Simulation summary

Compound; Space group; Case; Method; Remark; Result; lab value
monoclinic LiTlCl4 (0 1 1) surface; P2_1/c, monoclinic; -; r2SCAN+rVV10; -; ionization potential 8.1 eV; -
Be-doped GaAs (10^20 cm⁻³) grown at 900 °C with an anion share of 0.4; -; -; VASP (PBEsol with hybrid band edges); in holes, at the solubility limit; log10 of the doping limit per cm³ 19.99; -
Al12Ga36N48:O at a strain of +1.5%; -; -; VASP (PBEsol, Makov-Payne); -; "(+/−) depth -0.790 eV; optical ionisation energy 0.442 eV"; -
triclinic CsInHf2O6; P-1, triclinic; -; r2SCAN+rVV10; -; "density 6.92 g/cm³; energy above competing phases 42 meV/atom; cohesive energy 6.39 eV/atom"; -
Mg-doped AlN (10^17.6 cm⁻³) grown at 1400 °C with an anion share of 1; -; -; our DFT code (r2SCAN); -; "Fermi level at 300 K 0.224 eV; acceptor level 0.309 eV; supersaturation -1.12 eV"; -
monoclinic Ca2(H2PO4)(PO4); C2, monoclinic; -; r2SCAN; -; net moment 0.0 μB per atom; -
copper containing trace zirconium at 300 °C; -; -; VASP (PBE); -; "solute-vacancy binding energy 0.335 eV; solute's relaxation volume 12.9 Å³; attempt frequency 4.64 THz; log10 of the solute's D in cm²/s -14.89"; -
rhombohedral K2CuRhCl6; R-3, rhombohedral; temperature: 600; a constant relaxation time in r2SCAN; -; Seebeck coefficient without doping at 600 K -154 μV/K; -
AlHF2; C2/c; -; r2SCAN; -; net moment 0.0 μB per atom; -
YRhSn2; Cmcm; (010) surface; learned potential, on a structure that it relaxed and DFT didn't; -; "adsorption energy of C by a learned potential, which relaxed the structure 3.22 eV; adsorption energy of CH3 by a learned potential, which relaxed the structure 1.29 eV; adsorption energy of C less that of CH3 by a learned potential, which relaxed the structure 1.92 eV"; -
CuGaSe2 (dopant: Cd, doping density: 10^16.2/cm³, growth: 525 °C at anion share 0 and Cu share 0); -; -; our DFT code (r2SCAN); -; "log10 of the holes per cm³ 20.12; acceptor level 0.0408 eV; log10 of the compensating charge per cm³ 19.14; supersaturation -0.738 eV"; -
tetragonal zirconium silicate; I4_1/amd, tetragonal; neutral O monovacancy, O-rich growth conditions; r2SCAN; -; defect formation energy 6.1 eV; -
tetragonal LaInGe; P4/nmm, tetragonal; -; a learned potential, which relaxed it where DFT didn't; -; "volume, as a learned potential alone relaxes it 25.72 Å³ per atom; formation energy, as a learned potential alone relaxes it -0.556 eV per atom; energy above rivals, as a learned potential alone relaxes it 180 meV per atom"; -
Th3ZrO8; Pm-3m; -; r2SCAN; -; volume 14 Å³ per atom; -
cubic PbCuBS3; P2_13, cubic; -; r2SCAN+rVV10, averaged at 300 K; -; mean hole mass 2.49 mₑ; -
Tl6Se2IBr; Pmn21; -; HSE06+D3; -; "computed least direct gap 1.61 eV; density 8.25 g/cm³; energy above competing phases 29 meV/atom"; -
tetragonal Zn5TeSe4; I-4, tetragonal; -; r2SCAN+rVV10; -; volume 23 Å³ per atom; -
three-coordinated O vacancy next to the Si dopant in the polar phase of HfO2 (Δμ(O) = −4 eV); -; -; VASP (HSE06 single points, Freysoldt); -; "depth of the first electron 1.76 eV; optical depth of the first electron 3.39 eV; correlation energy U -0.595 eV; binding energy 1.23 eV"; -
1:1:1 Br/CN/I-terminated Si(111) surface (ε = −2%); -; -; HSE06; -; electron affinity 5.56 eV; -
orthorhombic IrPtSi (0 0 1) surface; Pnma, orthorhombic; -; r2SCAN; -; work function 5.4 eV; -
monoclinic Na3Tb3ThCl16; C2, monoclinic; -; r2SCAN; -; energy of formation -2.4 eV per atom; -
tetragonal Cs2EuBr4; I4/mmm, tetragonal; -; the Hubbard-I limit (on PBEsol, with multiplets scaled to measurement); -; f ion's valence in the Hubbard-I limit 2; -
cubic zinc telluride (1 1 0) surface; F-43m, cubic; -; r2SCAN+rVV10; -; "ionisation energy by the slab's functional 5.37 eV; electron affinity by the slab's functional 3.55 eV"; "ionisation energy = 5.76 eV ((110) face); ZnTe (cubic, F-43m): electron affinity = 3.5 eV"
Y5Si3; P63/mcm; -; r2SCAN; -; volume 25 Å³ per atom; -